With r2SCAN, we obtain for TaNbVN3 [No. 187] (P-6m2 ordering, 14% unlike pairs) (remark: doubtful: it includes the strain energy of another functional's geometry) an energy relative to the ordered P3m1 structure of -0.182 meV/atom.
With r2SCAN, we obtain for NaPb [R-3m] a ρ of 6.618 g/cm3, a nearest-neighbor distance averaged over all atoms of 3.356 Å, a lattice parameter a of 3.539 Å, a c-axis lattice parameter of 15.97 Å and a shortest Pb nearest-neighbor distance of 3.356 Å.
With GW (G0W0@PBE), we obtain for Al3PAs2 [P3m1] a calculated bandgap of 2.00 eV.
Calculations on CrPtO2 [No. 12] (biaxially strained by -1% in the (010) plane) with PBEsol (remark: doubtful: the result may have an error that comes from the set-up or the analysis) yield a max. atomic spin moment ms of 2.145 Bohr magnetons.
With PET-MAD-S 1.6 (machine-learned potential), we obtain for γ-Nb4N3 (applied [110]–[001] shear of +1.2%) an E(ε) − E(0) of -0.063 meV/atom and a shear stress of 0.328 GPa.
Calculations on Pb3HfSn2S9 [No. 65] with PBEsol yield an E_form of -0.44 eV/atom.
Calculations on Mg4SSe3 [No. 6] with PBEsol yield a ρ of 3.018 g/cm3, a nearest-neighbor distance averaged over all atoms of 2.509 Å, a lattice parameter a of 6.688 Å, a b-axis lattice constant of 4.168 Å, a c-axis lattice parameter of 7.227 Å and an interaxial angle β in the conventional cell of 90.02 °.
Calculations on HZO [No. 4] (biaxially strained by +1.6% in the (100) plane) with revPBE yield a hole effective mass (harmonic mean over directions) of 2.801 m_0.
With r2SCAN, we obtain for 4H-silicon carbide [No. 186] (applied [11-20]–[1-100] shear of +1.2%) a calculated smallest direct gap of 3.764 eV. When unstrained SiC (3C, F-43m) is measured, the smallest direct gap is 6.0 eV (298 K).
Calculations on a 2D sheet of boron antimonide (biaxial in-plane strain ε = +2.4%) with r2SCAN yield an E(ε) − E(0) of 26.24 meV/atom and a mean in-plane 2D stress (positive = tensile) of 2.846 N/m.
With rSCAN, we obtain for MgCdTe2 [No. 122] (remark: doubtful: it includes the strain energy of another functional's geometry) an E_form of -0.80 eV/atom.
Calculations on AgLiS [No. 63] ((010)-plane biaxial strain: +2%, cell clamped out of plane) with HSE06@PBE yield a calculated bandgap of 2.48 eV.
Calculations on Sr2TiMnO6 [No. 123] (under 4 GPa) with HSE06 (remark: not the ground state) yield a max. atomic spin moment ms of 2.756 Bohr magnetons.
With PET-MAD-S 1.6 (machine-learned potential), we obtain for B19 TiPd [No. 51] ([010] axis strained by +4.5%, remaining dimensions unchanged) a lowest zone-centre optic mode frequency (negative when imaginary) of 75.09 cm-1.
With LAK, we obtain for a 2D sheet of MnBiSbS4 a max. atomic spin moment ms of 4.394 Bohr magnetons.
Calculations on gamma-TaNO with PBE yield a calculated smallest direct gap of 2.481 eV. In experiments on it, the smallest direct gap is 2.59 eV (powder, optical).
With PBE, we obtain for Ba2SrTi2SnO9 [No. 65] (remark: doubtful) a b-axis lattice constant of 17.15 Å and an average distance from the Sn site to its 6 nearest neighbors of 2.062 Å.
With PET-OMat-S (machine-learned potential), we obtain for MnNiAgGe [No. 216] (remark: without LO-TO splitting) a highest phonon wavenumber at q = 0 (without LO–TO splitting) of 194 cm-1.
With MS2, we obtain for NaLiMg2F6 [No. 38] (under 2.5 GPa) an average electron effective mass of 0.57 m_0.
Calculations on a sheet of Sb2Se3 (on the lattice of Sb2S3) with PBE0@PBE yield an electron affinity χ of 3.50 eV.
Calculations on Hf3NbO8 [No. 123] with PBE yield a Hill-averaged shear modulus GH of 104.6 GPa, a Young's modulus (Voigt–Reuss–Hill average) of 275.4 GPa, a C11 of 385.2 GPa, a C12 of 252.9 GPa, a C13 of 114.6 GPa and a C33 of 510.4 GPa.
With PBE+D3(BJ), we obtain for Hg2Mg2S3Se [No. 156] (remark: doubtful: the gap is so narrow that the bands may be crossed or inverted) a calculated bandgap of 0.03 eV.
With PBEsol, we obtain for WNb2Mo3Co7 [R3m] a total magnetic moment per atom of 0.13 μB per atom.
With LDA, we obtain for Sn2SSe [No. 31] (under 1.5 GPa) a calculated bandgap of 0.45 eV.
Calculations on Hf3PtS8 [P2/m] with LDA yield an average electron effective mass of 0.66 m_0.
With PBE, we obtain for La2FeScO6 [No. 148] (remark: doubtful) a total magnetic moment per atom of 0.10 μB per atom.
With PBE, we obtain for FePt2Ni9 [No. 65] a maximum distance from Fe to its first-shell neighbors of 2.565 Å.
With LDA, we obtain for BaSrHf2O6 [Fm-3m] a Poisson's ratio (Voigt–Reuss–Hill average) of 0.249, a longitudinal acoustic velocity (polycrystalline average) of 6.428 km/s, a polycrystalline transverse sound velocity of 3.716 km/s and an elastic Debye temperature θD of 512.8 K.
With MACE-MPA-0 (machine-learned potential), we obtain for Fe3Ni3Se8 [No. 12] (biaxially strained by -4.5% in the (001) plane) an E(ε) − E(0) of 27.83 meV/atom and a direction-averaged in-plane stress σip (positive for tension) of -6.481 GPa.
With PBEsol, we obtain for Ge2SeTe [No. 8] (Cm ordering, 39% unlike pairs) a volume of 23.9 Å^3/atom.
With PBE, we obtain for GaAl2SbAs2 [No. 119] (under 2 GPa) an average electron effective mass of 0.08 m_0.
Calculations on PbSeO3 [P21/m] with PET-MAD-S 1.6 (machine-learned potential) yield an incompressibility of 45 GPa.